First-principles data

α-PbO2-type GeO<sub>2</sub>
functional: r2SCANh
heat of formation: -1.80 eV/atom
lab value: GeO2 (phase not stated): formation enthalpy = -536.8 kJ/mol (298 K)

CsIO<sub>3</sub> (R3m)
functional: r²SCAN
heat of formation: -1.02 eV/atom
lab value: CsIO3 (phase not stated): formation enthalpy = -526.3 kJ/mol, or -1.091 eV/atom (298 K)

CePt<sub>8</sub> (P-31m)
functional: r²SCAN
heat of formation: -0.42 eV/atom

BaMg<sub>15</sub>Zn<sub>16</sub>Te<sub>32</sub> (F222)
functional: HSEsol
heat of formation: -0.79 eV/atom

In<sub>2</sub>VO<sub>4</sub>(PO<sub>4</sub>) (Amm2)
functional: r²SCAN
heat of formation: -2.25 eV/atom

Zr6ON2 (Pnnm)
functional: r²SCAN
heat of formation: -1.55 eV/atom

ordered Cs<sub>0.5</sub>Rb<sub>0.5</sub>F (Pnma)
functional: r²SCAN
heat of formation: -2.85 eV/atom

Zr<sub>27</sub>CuC<sub>26</sub> (Fm-3m), NM calculation
functional: r²SCAN
heat of formation: -0.94 eV/atom

ScS (P6<sub>3</sub>/mmc)
functional: PBEsol
heat of formation: -1.96 eV/atom
lab value: ScS (Fm-3m): formation enthalpy = -413 kJ/mol (powder, 298 K, mass-loss Knudsen effusion)

NbCo<sub>4</sub>Sb<sub>2</sub>Te<sub>2</sub> (P4<sub>2</sub>/m)
functional: r²SCAN
heat of formation: -0.07 eV/atom

Sr<sub>5</sub>MgP<sub>2</sub>F (I4/mcm)
functional: r²SCAN
heat of formation: -1.39 eV/atom

Ga<sub>2</sub>GeO<sub>5</sub> (P-1)
functional: r²SCAN
heat of formation: -1.97 eV/atom

CrPt<sub>4</sub>Ga<sub>2</sub> (P-1)
functional: r²SCAN
heat of formation: -0.50 eV/atom

LiV<sub>2</sub>Al<sub>2</sub>C (P6<sub>3</sub>/mmc)
functional: r2SCAN+rVV10
heat of formation: -0.36 eV/atom

TbYSb<sub>2</sub> (R-3m)
functional: r2SCAN+rVV10
heat of formation: -1.41 eV/atom

Ag2Hg2SiSe3S2 (Cc)
functional: r²SCAN
heat of formation: -0.33 eV/atom